DFT results

Crystal, Space group, Method, Cell volume per atom [A^3/atom], experiment
PdNiGe2, Pmn21, GGA-PBE, 15.2, -
ordered Sc0.5Ga0.5N, #123, GGA-PBE, 10.8, -
ordered In0.5Ga0.5N, #6, GGA-PBE, 13.9, -
SrCu2Sb2, #129, PET-OMAD-S (machine-learned potential), 21.7, -
Cu2AlInF8, #71, BLYP, 14.2, -
Cs2TeCl6, #225, DFT-LDA, 28.5, volume 31.69 Å³/atom (diffraction)
Ta2WMo2, #12, PET-MAD-S 1.6 (machine-learned potential), 16.6, -
ordered Mg0.5Cd0.5O, #123, GGA-PBEsol, 11.6, -
WMoGe2Si2, #38, PET-OMAD-S (machine-learned potential), 14.1, -
chalcostibite CuSbS2, Pnma, PW91, 21.7, volume 20.69 Å³/atom (diffraction)
ordered MgI0.75Br1.25, #8, PET-OMAD-S+D3(BJ) (machine-learned potential), 27.4, -
ordered Sc0.25Al0.75N, #221, PET-OMat-S (machine-learned potential), 9.4, -
ordered GeSe0.5Te0.5, #11, rev-vdW-DF2, 25.6, -
ScGa3O6, #1, GGA-PBE, 11.1, -
2H-Si0.5Ge0.5, -, GFN1-xTB (tight binding), 23.2, -
Al5BN6, #189, rVV10, 12.2, -
PdNiGeSi, #11, GGA-PBEsol, 13.9, -
CrTaO4, I-4m2, MACE-MPA-0 (machine-learned potential), 12.5, -
ScInN2, R-3m, MACE-MPA-0 (machine-learned potential), 12.2, -
WCoIr, Imma, GGA-PBEsol, 13.4, -
ordered Si1.5Ge0.5C, #20, PET-OMat-S (machine-learned potential), 13.5, -
NaLiTaNbO6, R3, GGA-PBE, 11.7, -
BaHg, #166, GGA-PBEsol, 34.2, -
SnC, Fm-3m, GGA-PBEsol, 13.3, -
chalcopyrite CuInSe2, #122, PET-OMAD-S (machine-learned potential), 24.1, volume 24.24 Å³/atom (diffraction)
Ta2NbTe6, #12, MACE-MPA-0 (machine-learned potential), 27.3, -
rutile TiO2, P42/mnm, r²SCAN, 10.5, volume 10.38 Å³/atom (diffraction)
ordered Zn0.75Cd0.25O, #221, GGA-PBE, 11.2, -
HfO2, #137, revPBE, 11.6, HfO2 (P21/c): volume 11.53 Å³/atom (diffraction)
Cd4P6ICl, #5, PET-OMAD-S (machine-learned potential), 22.7, -
ZnTe, F-43m, GGA-PBEsol, 27.9, volume 28.08 Å³/atom (diffraction)
Mg3Zn2CdO6, Pm, BLYP, 13.3, -